With revPBE, we obtain for the (110) surface of YPtZn (space group I4mm) (9.9 Å film) an average DOS within approximately ±0.2 eV of the Fermi level of 0.441 states/eV per atom.
Calculations on MgVF5 (space group C2/c) with HSE06 yield a theoretical E_g of 3.27 eV.
Calculations on Sc2AlGaO6 (space group R3) with rSCAN (remark: doubtful: it includes the strain energy of another functional's geometry) yield an enthalpy of mixing ΔH_mix from the R3c end members ScAlO3 and ScGaO3 of 4.809 meV atom⁻¹.
Calculations on the (010) face of Al3PAs2 (space group Cc) (17.9 Å film) with PBEsol yield a theoretical direct band gap of 1.316 eV.
With AM05, we obtain for ordered ZnSe0.5Te0.5 (space group P3m1) a mean atomic volume of 26.1 Å³ per atom.
With PET-OMat-S (machine-learned potential), we obtain for neutral Pb on the Ag site (6-fold site) in Ag5Pb2O6 (space group P-31m) (26-atom cell, from the pure elements) an E_f of -0.10 eV.
With PBE, we obtain for the (110) face of TiSnTe4 (space group Imma) (8.5 Å film) an electron work function of 5.23 eV.
Calculations on KLiTaNbO6 (space group F-43m) with HSE06 yield a theoretical E_g of 3.27 eV.
With WC, we obtain for a neutral In vacancy (next to 2 As and 2 P) in In3Ga3PAs5 (space group Pmm2) (24-atom cell) a theoretical HOMO-LUMO energy gap ΔE_HL of 0.000 eV.
With LDA, we obtain for γ-InSe (space group R3m) a mean atomic volume of 27.9 Å³ per atom.
Experiment gives HfN (Fm-3m) a volume of 11.53 Å³/atom (diffraction). Calculations on rock-salt HfN (space group Fm-3m) with r2SCAN yield a mean atomic volume of 11.6 Å³ per atom.
With PBE+D3(BJ), we obtain for a sheet of Ca2FeO3Cl (space group P4/nmm) (2 layers) a cleaving energy of 0.49 J m⁻².
With PBE, we obtain for a (0001) film of lithium metaniobate (about 9 Å thick, with H for the outermost Li) an electron affinity χ of 4.42 eV.
When ZrO2 (phase not stated) is measured, the electron affinity is 2.4 eV. With PBEsol, we obtain for the (110) face of anatase-type zirconium oxide (space group I4_1/amd) (5.7 Å film) an electron affinity χ of 2.77 eV.
With PBEsol, we obtain for the (10-10) face of α-gallium(III) fluoride (7.2 Å film) (remark: doubtful) a surface energy per unit area of 0.84 J m⁻².
With PBE, we obtain for Si4CSn3 (space group Pmm2) a cell length a of 3.922 Å, a b lattice parameter of 8.075 Å, a unit-cell parameter c of 5.653 Å, a mass density of 4.457 g/cm^3, a mean nearest-neighbor separation of 2.313 Å and a C–neighbour distance averaged over the 4 closest atoms of 2.199 Å.
With MACE-MPA-0 (machine-learned potential), we obtain for CoNiSi4 (space group P4/mmm) a mean atomic volume of 13.1 Å³ per atom.
With rev-vdW-DF2, we obtain for ordered PtS0.75Se1.25 (space group P3m1) (remark: doubtful) an average DOS within approximately ±0.4 eV of the Fermi level of 0.282 states/eV per atom.
Calculations on a sheet of GeBiSbTe4 (space group R3m) (1 layer) with LDA (remark: doubtful) yield an ionization potential (IP) of 5.23 eV.
With PBE, we obtain for Be3ZnO4 (space group Amm2) a hole effective mass (harmonic mean over directions) of 1.341 m₀, a Hill-averaged shear modulus G_H of 79.76 GPa and a polycrystalline Young's modulus (Hill) of 206.5 GPa.
Calculations on neutral Mo on the Nb site in NbMo2S3Se3 (space group P3m1) (36-atom cell, from the pure elements) with PBE+D3(BJ) yield an E_f of 0.41 eV.
With LDA, we obtain for the (110) surface of NiCuSe2S2 (space group P2/m) (8.7 Å film) an average DOS within approximately ±0.2 eV of the Fermi level of 0.595 states/eV per atom.
As measured, BAs (F-43m) has a = 4.777 Å and a density of 5.22 g/cm³. Calculations on cubic BAs (space group F-43m) with PBE yield a cell length a of 4.809 Å, a mass density of 5.119 g/cm^3, a mean nearest-neighbor separation of 2.082 Å and a shortest interatomic distance d_min of 2.082 Å.
Calculations on a sheet of ZnGeBr6 (space group R3) (2 layers) with PBE+D3(BJ) yield an electron affinity χ of 5.50 eV.
Calculations on Cd3F2BrCl3 (space group Fmm2) with PBEsol+D3(BJ) yield an electron band mass of 0.31 m₀.
With WC, we obtain for the (100) face of ordered Ba0.5Sr0.5Si2 (space group I-4m2) (9.0 Å film) an average DOS within approximately ±0.2 eV of the Fermi level of 0.363 states/eV per atom.
With PBE, we obtain for Pb2HfTiO6 (space group P4mm) a cell length a of 5.678 Å and a unit-cell parameter c of 4.353 Å.
With LDA, we obtain for a B-for-C substitution (site 3 of 3) in ZrTa5C6 (space group P-3m1) (16.7% B) an average DOS within approximately ±0.4 eV of the Fermi level of 0.305 states/eV per atom.
Calculations on a sheet of Ga2TeS with HSE06@PBE (remark: doubtful) yield an ionization potential (IP) of 5.07 eV.
With MACE-MPA-0 (machine-learned potential), we obtain for Li2ZrSiO5 (space group P4/nmm) a mean atomic volume of 11.3 Å³ per atom.
Calculations on the (11-20) face of wurtzite beryllium selenide (space group P6_3mc) (3.7 Å film) with HSE03 yield an ionization potential (IP) of 7.02 eV.
Calculations on the (11-20) face of Mn2SbBi (space group P-6m2) (8.4 Å film) with PBE yield a magnetic moment per atom of 1.74 μB per atom.